Simulation summary

Within SevenNet-l3i5 (machine-learned potential), Pd4S (P-421c) (+1% uniaxial strain along [110]) (remark: without LO-TO splitting) is found to have a highest-frequency Γ mode without LO–TO splitting of 261 cm^-1.

Within r2SCAN+D3(BJ), Fr₂BaSrF₆ (Fm3̄m) (biaxial ε∥ = +2%, (111) plane) is found to have an energy relative to the unstrained structure of 2.741 meV/atom and an average in-plane stress (tensile positive) of 0.952 GPa.

Within GGA-PBEsol, Mg₃Ru₂Ag (P4/mmm) is found to have a C13 of 75.13 GPa, a C33 of 150.4 GPa, a C44 of 59.78 GPa, a largest single-site spin moment (m_max) of 0.645 μ_B, a polarization-averaged intraband plasma energy of 4.642 eV and an unscreened plasma energy in the basal plane of 4.829 eV.

Within HSE, B20 ruthenium monosilicide (uniaxial [001] strain of -3%) is found to have a lowest q = 0 optical phonon frequency ν_opt (minus sign if imaginary) of 178.4 cm^-1.

Ni₅SnSb (P4/mmm) was studied in PET-OMat-S (machine-learned potential), where its average volume per atom equals 14.2 Å³/atom.

Within HSE, Ti4MoCu3 (P4mm) (remark: without LO-TO splitting) is found to have a highest-frequency Γ mode without LO–TO splitting of 292 cm^-1.

Ca3YLu2Co6 (Cmmm) was studied in r2SCAN+rVV10, where its average volume per atom equals 17.8 Å³/atom.

Within r²SCAN, Sr₂Rh₃Mg (R3̄m) is found to have a highest phonon frequency at q = 0 for the cell used in the calculation of 291.5 cm^-1.

PtZr₃SSe₇ (P3m1) was studied in HSE06+D3(BJ), where its average volume per atom equals 22.5 Å³/atom.

ScRu₂GeP (I4mm) was studied in HSE, where its bulk modulus B0 equals 186 GPa.

Cu₃VSe₃Te (R3m) (using the Cu₃VS₃Te cell parameters) was studied in GGA-PBEsol (remark: without LO-TO splitting), where its highest-frequency Γ mode without LO–TO splitting equals 350 cm^-1.

Within r²SCAN, La₃Sn (I4/mmm) is found to have an average volume per atom of 32.1 Å³/atom. In experiments on La3Sn (Pm-3m), the volume is 33.65 Å³/atom (diffraction).

Within LAK, CsNCO (R3m) is found to have an enthalpy of formation of -1.13 eV per atom.

Mg₂AgZn₂Hg (C2/m) was studied in HISS, where its lowest q = 0 optical phonon frequency ν_opt (minus sign if imaginary) equals 13.40 cm^-1.

Na (Im-3m) (-0.75% biaxial strain in the (111) plane) was studied in HSE, where its computed bandgap energy equals 0.00 eV. Experimentally, unstrained Na (bcc, Im-3m) has a band gap of 0 eV (a metal, no gap).

Within LDA, Na₃AuO (Pm3̄m) is found to have an electron effective mass of 0.23 m_e.